Calculated properties

r²SCAN+rVV10 predicts that Li2YSi2 (I4/mmm) has an ωp,mid/ωp,max (principal values) of 1, a solar absorptance αs (flat surface) of 51 %, a visible light transmission (VLT) at 10 nm film thickness of 34 %, a quasi-static Q_LSPR (−ε1/ε2) at 633 nm of 0.00, a R at 633 nm of 38 % and a polarization-dependent reflectance difference (633 nm) of 5 points.
DFT (r2SCAN) predicts that the (105) surface plane of ScTi4N5 (Immm) has a specific surface energy of 1.5 J/m2.
r²SCAN+rVV10 predicts that CaZn2F6 (P-31m) has a volume of 13 Å3/atom.
DFT (r2SCAN) predicts that BaCa2Y6O12 (P-6) has a volume of 15 Å3/atom.
DFT (r2SCAN) gives K3SbTe3 (P213) a density of 3.61 g/cm3, an E_hull (compound itself excluded from the hull) of -72 meV per atom and a cohesive energy of 2.65 eV/atom.
Experiment gives HgSe (F-43m) an ionisation energy of 5.8 eV (photoelectric threshold). DFT (r2SCAN) predicts that the (10-10) surface of cinnabar-type HgSe (P3221) has an ionization potential (IP) of 5.8 eV.
perturbation theory (r²SCAN) gives ZrGeTe4 (Cmc21) (temperature: 600, bands: hse06, carriers: holes, doping: 19) a high-frequency dielectric constant ε∞ used in the AMSET calculation of 13.5.
DFT (r2SCAN) predicts that ScZr2Si2 (P4/mbm) (remark: the magnetic order is undecided) has a magnetic moment of 0.2 μB per atom.
phonons at Γ and the response to a field (r²SCAN) gives Cu2HgSiSe2S2 (C2) a static relative permittivity supplied to AMSET of 14.6 and an effective polar optical phonon energy ħω_po of 16 meV.
DFT (r2SCAN) gives Sr5Si2N6 (C2/c) a magnetic moment of 0.0 μB per atom.
AMSET without the carriers' screening of phonons (r²SCAN's bands fitted to HSE06's, with spin-orbit coupling) predicts that wurtzite ZnTe (P63mc) (temperature: 600, bands: hse06, carriers: holes, doping: 19) has an AMSET thermopower at 600 K for 10¹⁹ cm⁻³ hole doping of 353 uV/K, a maximum p-type power factor at 600 K from AMSET of 13.8 μW/(cm K²), a (S²σ)_max for hole doping along the highest-PF axis (AMSET, T = 600 K) of 13.9 μW/(cm K²), a thermoelectric power factor (PF) anisotropy ratio, best/worst axis, with hole doping optimized for the best axis (AMSET, T = 600 K) of 1.0 and a peak p-type ZT at 600 K with an assumed lattice thermal conductivity of 0.50.
DD-r²SCANH with spin-orbit coupling predicts that Mg2Cd3Se5 (I-4m2) has an Eg^dir − Eg (DD-r2SCANH) of 0.00 eV.
When LaScO3 (Pnma) is measured, the band gap is 6.0 eV (onset of optical conductivity) and the density is 5.786 g/cm³ (perovskite, from unit-cell volume). hybrid DFT (HSE06) predicts that orthorhombic LaScO3 has a calculated smallest valence-to-conduction band separation at the same k-point of 5.87 eV, a density of 5.81 g/cm3 and an E_hull (compound itself excluded from the hull) of -43 meV per atom.
hybrid DFT (HSE06) predicts that Cu2InGaO4 (P-3m1) has a calculated band-gap energy of 1.9 eV.
Boltzmann equation in r²SCAN+U predicts that GaCrO3 (C2/c) (remark: without scattering by spins) has a lattice thermal conductivity anisotropy κ_max/κ_min at 300 K (r2SCAN+U, BTE) of 1.24, a smallest principal value of the lattice thermal conductivity tensor at 300 K from the Boltzmann transport equation with r²SCAN+U of 15.01 W m⁻¹ K⁻¹ and an average lattice thermal conductivity at 300 K (r2SCAN+U) of 16.4 W m⁻¹ K⁻¹.
DFT (r2SCAN) predicts that the (130) surface plane of Hf4GaN2 (Cmcm) has a specific surface energy of 1.7 J/m2.